{"formula": "Nb1 S1 Se3 W1", "sg": "P3m1", "xc": "r2SCAN+D3(BJ)", "density [g/cm³]": 7.334, "mean distance to the nearest neighbour [Å]": 2.520, "lattice constant a [Å]": 3.347, "lattice constant c [Å]": 12.74, "mean distance from the Nb site to its 6 nearest neighbours [Å]": 2.523}
{"formula": "As1 Li1 Se2", "sg": "P4/mmm", "xc": "PBEsol", "density [g/cm³]": 5.185, "mean distance to the nearest neighbour [Å]": 2.629, "lattice constant a [Å]": 3.821, "lattice constant c [Å]": 5.258, "shortest distance from Li to another atom [Å]": 2.629}
{"formula": "Zr3Ag", "sg": "Pm-3m", "case": "-0.5% biaxial strain in the (001) plane", "xc": "PBEsol", "density [g/cm³]": 7.753, "mean distance to the nearest neighbour [Å]": 3.056, "shortest distance from Ag to its first shell of neighbours [Å]": 3.056, "longest distance from Ag to its first shell of neighbours [Å]": 3.075, "strain normal to the (001) plane [%]": 0.676}
{"formula": "ordered Na₂Mo₀.₅W₀.₅O₄", "sg": "F-43m", "case": "uniaxial strain ∥ [110]: +1.2%", "xc": "r²SCAN", "density [g/cm³]": 4.424, "mean distance to the nearest neighbour [Å]": 1.951, "shortest distance from Mo to its first shell of neighbours [Å]": 1.777, "longest distance from Mo to its first shell of neighbours [Å]": 1.778, "mean transverse strain [%]": -0.309}
{"formula": "EuAu2Sn", "sg": "Fm-3m", "case": "+2.4% biaxial strain in the (110) plane", "xc": "PBEsol", "density [g/cm³]": 12.47, "mean distance to the nearest neighbour [Å]": 2.995, "shortest distance from Eu to its first shell of neighbours [Å]": 3.049, "longest distance from Eu to its first shell of neighbours [Å]": 3.082, "strain normal to the (110) plane [%]": -2.796}
{"formula": "Heusler Co₂FeGe", "xc": "PBEsol", "density [g/cm³]": 8.998, "mean distance to the nearest neighbour [Å]": 2.453, "lattice constant a [Å]": 5.666, "mean distance from the Ge site to its 8 nearest neighbours [Å]": 2.453, "measured": "a = 5.743 Å (powder X-ray diffraction)"}
{"formula": "PtPb", "sg": "P63/mmc", "xc": "PBEsol", "density [g/cm³]": 15.24, "mean distance to the nearest neighbour [Å]": 2.785, "lattice constant a [Å]": 4.303, "lattice constant c [Å]": 5.467, "mean distance from the Pb site to its 6 nearest neighbours [Å]": 2.836, "measured": "a = 4.25, c = 5.46 Å (NiAs type (B8))"}
{"formula": "C15 HfMo₂", "case": "uniaxial strain ∥ [110]: +0.5%", "xc": "r²SCAN", "density [g/cm³]": 11.44, "mean distance to the nearest neighbour [Å]": 2.818, "shortest distance from Hf to its first shell of neighbours [Å]": 3.121, "longest distance from Hf to its first shell of neighbours [Å]": 3.275, "mean transverse strain [%]": -0.168, "measured": "unstrained HfMo2 (phase not stated): density 11.5 g/cm³ (approximate)"}
{"formula": "bcc Au", "xc": "PBEsol", "density [g/cm³]": 19.18, "mean distance to the nearest neighbour [Å]": 2.808, "lattice constant a [Å]": 3.243, "mean distance from the Au site to its 8 nearest neighbours [Å]": 2.808, "measured": "Au (Fm-3m): density 19.3 g/cm³ (pure)"}
{"formula": "Zr3TiSnAl3", "sg": "Pm", "xc": "PBE", "density [g/cm³]": 5.591, "mean distance to the nearest neighbour [Å]": 2.916, "lattice constant a [Å]": 6.040, "lattice constant b [Å]": 3.028, "lattice constant c [Å]": 8.463, "β of the conventional cell [°]": 90.19}
{"formula": "ordered HgSe₀.₅Te₀.₅", "sg": "R3m", "xc": "PBEsol", "density [g/cm³]": 7.937, "mean distance to the nearest neighbour [Å]": 2.700, "lattice constant a [Å]": 4.481, "lattice constant c [Å]": 21.93, "mean distance from the Hg site to its 4 nearest neighbours [Å]": 2.745}
{"formula": "K2AgCoF6", "sg": "Fm-3m", "xc": "PBEsol", "density [g/cm³]": 4.019, "mean distance to the nearest neighbour [Å]": 2.174, "lattice constant a [Å]": 8.403, "mean distance from the K site to its 12 nearest neighbours [Å]": 2.976}
{"formula": "ordered MgS₀.₅Se₀.₅", "sg": "R3m", "xc": "PBE", "density [g/cm³]": 2.660, "mean distance to the nearest neighbour [Å]": 2.505, "lattice constant a [Å]": 4.128, "lattice constant c [Å]": 40.52, "mean distance from the Mg site to its 4 nearest neighbours [Å]": 2.530}
{"formula": "N6 Nb5 Ti1", "sg": "Cmmm", "xc": "r²SCAN", "density [g/cm³]": 7.821, "mean distance to the nearest neighbour [Å]": 2.160, "lattice constant a [Å]": 4.365, "lattice constant b [Å]": 13.19, "lattice constant c [Å]": 4.400, "mean distance from the Ti site to its 6 nearest neighbours [Å]": 2.158}
{"formula": "Al1 B1 In2 N4", "sg": "I-4", "xc": "r²SCAN", "density [g/cm³]": 6.009, "mean distance to the nearest neighbour [Å]": 1.790, "lattice constant a [Å]": 4.581, "lattice constant c [Å]": 8.520, "mean distance from the B site to its 4 nearest neighbours [Å]": 1.616}
{"formula": "CuPb3Se2Te2", "sg": "Pm", "xc": "r²SCAN", "density [g/cm³]": 7.400, "mean distance to the nearest neighbour [Å]": 2.751, "lattice constant a [Å]": 4.714, "lattice constant b [Å]": 4.416, "lattice constant c [Å]": 11.84, "β of the conventional cell [°]": 90.48}
{"formula": "Ti4InAl3", "sg": "Cmmm", "xc": "r²SCAN", "density [g/cm³]": 4.788, "mean distance to the nearest neighbour [Å]": 2.803, "lattice constant a [Å]": 5.707, "lattice constant b [Å]": 11.41, "lattice constant c [Å]": 4.126, "mean distance from the In site to its 12 nearest neighbours [Å]": 2.902}
{"formula": "Ge2 Ni3 Si1 Ti3", "sg": "P-62m", "xc": "PBE", "density [g/cm³]": 6.623, "mean distance to the nearest neighbour [Å]": 2.459, "lattice constant a [Å]": 6.235, "lattice constant c [Å]": 3.671, "mean distance from the Ni site to its 12 nearest neighbours [Å]": 2.673}
{"formula": "B2 AuMg", "case": "uniaxial strain ∥ [001]: +3.6%", "xc": "PBE", "density [g/cm³]": 10.14, "mean distance to the nearest neighbour [Å]": 2.867, "shortest distance from Au to its first shell of neighbours [Å]": 2.867, "longest distance from Au to its first shell of neighbours [Å]": 2.867, "mean transverse strain [%]": -1.488}
{"formula": "As2 Ga3 P5 Sb4", "sg": "R3m", "xc": "PBEsol", "density [g/cm³]": 4.536, "mean distance to the nearest neighbour [Å]": 2.499, "lattice constant a [Å]": 3.844, "lattice constant c [Å]": 85.91, "mean distance from the Sb site to its 4 nearest neighbours [Å]": 2.793}
{"formula": "SnC3O8", "sg": "C2", "xc": "PBEsol", "density [g/cm³]": 4.158, "mean distance to the nearest neighbour [Å]": 1.421, "lattice constant a [Å]": 5.861, "lattice constant b [Å]": 5.916, "lattice constant c [Å]": 6.513, "β of the conventional cell [°]": 90.26}
{"formula": "Fe1 N2 Pb2", "sg": "I4/mmm", "xc": "PBEsol", "remark": "not the ground state", "density [g/cm³]": 9.870, "mean distance to the nearest neighbour [Å]": 2.022, "lattice constant a [Å]": 3.795, "lattice constant c [Å]": 11.64, "mean distance from the Fe site to its 2 nearest neighbours [Å]": 1.809}
{"formula": "F8 Li6 Mg1", "sg": "Fm-3m", "case": "biaxially strained by +2% in the (110) plane", "xc": "PBEsol", "density [g/cm³]": 2.582, "mean distance to the nearest neighbour [Å]": 2.004, "shortest distance from F to its first shell of neighbours [Å]": 1.946, "longest distance from F to its first shell of neighbours [Å]": 2.096, "strain normal to the (110) plane [%]": -0.905}
{"formula": "2H-WSe2", "sg": "P63/mmc", "xc": "PBE+D3(BJ)", "density [g/cm³]": 9.519, "mean distance to the nearest neighbour [Å]": 2.536, "lattice constant a [Å]": 3.281, "lattice constant c [Å]": 12.79, "mean distance from the Se site to its 3 nearest neighbours [Å]": 2.536, "measured": "density 9.2 g/cm³ (hexagonal, 298 K), a = 3.282, c = 12.96 Å (diffraction)"}
{"formula": "TaVO5", "sg": "Pm", "case": "at 20 GPa", "xc": "PBE", "density [g/cm³]": 6.856, "mean distance to the nearest neighbour [Å]": 1.811, "shortest distance from V to its first shell of neighbours [Å]": 1.689, "longest distance from V to its first shell of neighbours [Å]": 1.689, "change in volume [%]": -16.94}
{"formula": "Tl2AgTiF6", "sg": "Fm-3m", "case": "+1.5% biaxial strain in the (001) plane", "xc": "PBE", "density [g/cm³]": 5.963, "mean distance to the nearest neighbour [Å]": 2.242, "shortest distance from F to its first shell of neighbours [Å]": 1.913, "longest distance from F to its first shell of neighbours [Å]": 1.916, "strain normal to the (001) plane [%]": -1.277}
{"formula": "In1 La2 O6 Ti1", "sg": "P4/mmm", "xc": "PBEsol", "density [g/cm³]": 6.859, "mean distance to the nearest neighbour [Å]": 2.132, "lattice constant a [Å]": 4.033, "lattice constant c [Å]": 7.985, "mean distance from the In site to its 6 nearest neighbours [Å]": 2.047}
{"formula": "O2 Ti1", "sg": "Fd-3m", "case": "biaxially strained by -1.5% in the (110) plane", "xc": "PBEsol", "density [g/cm³]": 1.845, "mean distance to the nearest neighbour [Å]": 1.800, "shortest distance from O to its first shell of neighbours [Å]": 1.797, "longest distance from O to its first shell of neighbours [Å]": 1.806, "strain normal to the (110) plane [%]": 2.041, "measured": "unstrained O2 Ti1 (rutile, P42/mnm): density 4245 kg/m³ (calculated from lattice parameters)"}
{"formula": "HfTe2", "sg": "Fd-3m", "xc": "PBEsol", "density [g/cm³]": 8.132, "mean distance to the nearest neighbour [Å]": 2.865, "lattice constant a [Å]": 11.23, "mean distance from the Hf site to its 6 nearest neighbours [Å]": 2.865}
{"formula": "Al6 Nb1 Ta2", "sg": "C222", "xc": "r²SCAN", "density [g/cm³]": 6.840, "mean distance to the nearest neighbour [Å]": 2.708, "lattice constant a [Å]": 4.965, "lattice constant b [Å]": 8.694, "lattice constant c [Å]": 6.937, "mean distance from the Ta site to its 10 nearest neighbours [Å]": 2.817}
{"formula": "Ag1 In1 S1 Se1", "sg": "R3m", "xc": "PBEsol", "density [g/cm³]": 6.806, "mean distance to the nearest neighbour [Å]": 2.705, "lattice constant a [Å]": 3.848, "lattice constant c [Å]": 19.05, "mean distance from the Ag site to its 6 nearest neighbours [Å]": 2.746}
{"formula": "ordered Ba₀.₅Sr₀.₅TiO₃", "sg": "P4/mmm", "case": "P4/mmm ordering, 67% unlike pairs", "xc": "PBE", "density [g/cm³]": 5.455, "mean distance to the nearest neighbour [Å]": 2.157}